First-principles data

Mn3B2 [P4/mbm, no. 127], at 6 GPa / r2SCAN / density of states N(E) averaged over approximately EF ± 0.2 eV: 0.536 states/eV per atom / spin polarization ratio near the Fermi energy: 43.72 % / largest local magnetic moment (spin contribution): 2.043 Bohr magnetons
germanium diselenide (GeSe2) [I-42d, no. 122], -1.5% biaxial strain in the (110) plane, other dimensions held / HSE06 / avg. NN distance rNN: 2.363 Å / shortest Ge–neighbor distance in the first coordination shell: 2.363 Å / distance from germanium to the furthest atom in its first coordination sphere: 2.364 Å
Ba2YFe3O8 [P4/mmm, no. 123], -0.75% biaxial strain in the (100) plane / r2SCAN / density of states N(E) averaged over approximately EF ± 0.4 eV: 0.181 states/eV per atom / spin polarization ratio near the Fermi energy: -49.81 % / largest local magnetic moment (spin contribution): 4.035 Bohr magnetons / strain energy: 0.347 meV per atom / average in-plane stress (σxx + σyy)/2 (tensile > 0): -1.373 GPa [experimental value: unstrained Ba2YFe3O8 (P4/mmm): ordered moment 3.49 μB (for Fe, 295 K, neutron powder diffraction)]
Nb3Si5C8 [P3m1, no. 156] / r2SCAN / cell parameter a: 3.183 Å / cell parameter along the c axis: 21.60 Å / mass per unit volume: 4.516 g/cc / avg. NN distance rNN: 1.937 Å / shortest Nb–neighbor distance in the first coordination shell: 2.029 Å / distance from niobium to the furthest atom in its first coordination sphere: 2.213 Å
CaIn5O8 [F-43m, no. 216], at 15 GPa / SevenNet-0 (machine-learned potential) / atomic volume: 13.4 A^3/atom
BaCaMnO4 [Fmm2] / HLE16 / net magnetic moment μ: 0.00 μB per atom
NbNi2Al [P4/mmm] / PBEsol / heat of formation: -0.45 eV per atom
Pd9NiAg2 [P4/mmm, no. 123], -3% biaxial strain in the (001) plane, other dimensions held / r2SCAN (remark: doubtful: the k-mesh, or the interpolation on it, may be too coarse) / net magnetic moment μ: 0.21 μB per atom
BaFeRhO6 [P312, no. 149] / LDA / atomic volume: 13.3 A^3/atom
Cd2Pb3Sn3S8 [Pmm2, no. 25], +0.5% uniaxial strain along [100] / SevenNet-l3i5 (machine-learned potential) / atomic volume: 24.8 A^3/atom
Si2GeC3 [Cm, no. 8], -1.6% biaxial strain in the (100) plane / PBEsol / calculated minimum vertical band gap: 1.435 eV
aluminium chloride (AlCl3) [R-3, no. 148], on the lattice of CoCl3 / rev-vdW-DF2 / bulk elastic modulus: 42 GPa
dinickel germanide (Ni2Ge) [P63/mmc, no. 194], -1.6% uniaxial strain along [11-20] / LDA / calculated band-gap energy: 0.00 eV
CaSc2Te4 [I422, no. 97] / HSE06 / calculated minimum vertical band gap: 1.550 eV
FeNi2B [Pnma, no. 62], +0.5% biaxial strain in the (001) plane / SevenNet-0 (machine-learned potential) / atomic volume: 9.7 A^3/atom
SnZn4Se5 [I4/mmm, no. 139], at 15 GPa / PBEsol / atomic volume: 17.2 A^3/atom
EuHg2 [P6/mmm] / PBEsol / atomic volume: 24.9 A^3/atom [experimental value: volume 26.42 Å³/atom (diffraction)]
Al4InGaP4As2 [Cm, no. 8] / HLE17 / hole effective mass (harmonic mean over directions): 0.321 m₀
rock-salt SnTe [Fm-3m] / r2SCAN / cell parameter a: 6.376 Å / mass per unit volume: 6.313 g/cc / avg. NN distance rNN: 3.188 Å / shortest Te–neighbor distance in the first coordination shell: 3.188 Å / distance from tellurium to the furthest atom in its first coordination sphere: 3.188 Å [experimental value: a = 6.285 Å (NaCl type (B1)), density 6410 kg/m³, or 6.41 g/cm³ (rock salt, 300 K)]
Al2InAs3 [Cmc21, no. 36] / HSE06 / distance from indium to the furthest atom in its first coordination sphere: 2.641 Å
C6H5IN2 [P-1, no. 2] / MGGAC (remark: doubtful) / CBM effective mass: 5.52 m₀
Li2Ta2SeS3 [P3m1, no. 156] / MACE-MPA-0 (machine-learned potential) / C44: 33.40 GPa / polycrystalline Poisson's ratio ν (Hill average): 0.234 / polycrystalline longitudinal elastic wave velocity vl: 4.258 km s⁻¹ / aggregate shear-wave velocity VS: 2.511 km s⁻¹ / Debye temperature from elastic constants: 325.3 K
ZnLuAlSe4 [I-4, no. 82] / r2SCAN (remark: doubtful) / CBM effective mass: 0.63 m₀
brookite titania [Pbca, no. 61] / rigid-ion Morse (force field) / atomic volume: 10.8 A^3/atom [experimental value: volume 10.72 Å³/atom (diffraction)]
BaCdCu4O6 [Pmm2, no. 25] / r2SCAN / heat of formation: -1.17 eV per atom
N2O [Pnma], at 6 GPa / rev-vdW-DF2 (remark: doubtful) / CBM effective mass: 1.92 m₀
ZrTaW2C4 [C2/m, no. 12], at 1.5 GPa / r2SCAN / atomic volume: 11.1 A^3/atom
copper chromium disulfide (CuCrS2) [P63/mmc, no. 194] / PBEsol / net magnetic moment μ: 0.75 μB per atom
WMoO6 [R3m], -1.5% biaxial strain in the (0001) plane, other dimensions held / HSE06 / CBM effective mass: 0.74 m₀
MgAg2SnTe3Se [Cm, no. 8], Cm order with 50% unlike pairs / r2SCAN / cell parameter a: 8.875 Å / b-axis length: 8.971 Å / cell parameter along the c axis: 7.783 Å / mass per unit volume: 5.333 g/cc / avg. NN distance rNN: 2.680 Å
wurtzite gallium(III) phosphide [P63mc, no. 186] / LDA / hole effective mass (harmonic mean over directions): 0.238 m₀ [experimental value: GaP (F-43m): hole mass 0.5 m_e (298 K)]
NiV2S4 [C2/m, no. 12], on the lattice of NiAl2S4 / r2SCAN (remark: doubtful: the cells may be in different spin or electronic states, so their differences needn't come from the stated change) / net magnetic moment μ: 0.57 μB per atom